According to r2SCAN, V4Pd3Pt (space group Fmm2) has a formation energy of -0.28 eV per atom.

At the DD-r2SCANH level, O1-nickel(IV) oxide (space group P-3m1) shows a calculated smallest direct gap of 2.392 eV.

According to SCAN+rVV10, UFe3B2 (space group P6/mmm) ((0001) biaxial strain, ε∥ = +4.5%, ε⊥ = 0) has a density of states within about 0.2 eV of the Fermi level of 0.754 states/eV per atom, an energy relative to the unstrained cell of 80.90 meV/atom and a mean in-plane stress, positive in tension of 25.60 GPa.

At the r2SCAN level, RbKC2O2 (space group Cmcm) (+3% uniaxial strain along [010]) (remark: doubtful) shows a hole mass (harmonic mean over directions) of 2.729 m_e.

At the r2SCAN level, Pb3SnSe3Te (space group Amm2) ((001) biaxial strain, ε = -1%) shows a lattice constant a of 4.360 Å, a lattice constant b of 12.34 Å, a lattice constant c of 8.873 Å, a density of 7.685 g/cm³, a mean distance to the nearest neighbour of 3.048 Å and a shortest distance from Sn to its first shell of neighbours of 3.007 Å.

According to v2-sregTM, ScHfGa (space group P4/nmm) (in the ScHfSn lattice) has a density of states within about 0.2 eV of the Fermi level of 0.884 states/eV per atom.

At the PBEsol level, Mo7Co (space group Im-3m) shows a lowest optical phonon at the zone centre (negative if imaginary) of 113.6 cm⁻¹.

At the PBEsol level, LiIrSn2O6 (space group R3) (on the lattice of LiIrPb2O6) shows a density of states within about 0.2 eV of the Fermi level of 0.456 states/eV per atom, a shear modulus (Hill average) of 54.72 GPa, a Young's modulus (Hill average) of 128.0 GPa, an elastic constant C11 of 169.0 GPa, an elastic constant C12 of 39.06 GPa and an elastic constant C13 of 27.96 GPa.

According to r2SCAN, Li6FeO4 (space group P1) has a net magnetic moment of 0.36 μB per atom.

According to r2SCAN, ZrCrSb (space group Pnma) (uniaxially strained by +1.6% along [010]) has a volume of 20.0 Å³ per atom.

According to PBEsol, Hf3Co8Cu (space group R3m) has a formation energy of -0.31 eV per atom.

At the HSE12s level, Sc2CoRh3Sn2 (space group Fmmm) (uniaxially strained by +1.5% along [100]) shows a calculated band gap of 0.00 eV.

In experiments on unstrained AgCd2GaS4 (Pmn21), the band gap is 2.15 eV (300 K). According to TASK, wurtz-stannite AgCd2GaS4 ((001) biaxial strain, ε = -3%) has a calculated smallest direct gap of 2.420 eV.

At the PET-MAD-S 1.6+D3(BJ) (machine-learned potential) level, NaHgPS4 (space group I-4) shows a lowest optical phonon at the zone centre (negative if imaginary) of 14.40 cm⁻¹.

According to rMS-RPBEl, MoNi4 (space group I4/m) has a density of states within about 0.2 eV of the Fermi level of 1.027 states/eV per atom.

At the PET-OMat-S (machine-learned potential) level, Mn3AgAl4 (space group Pmmm) (remark: without LO-TO splitting) shows a highest zone-center phonon frequency of 340 cm⁻¹.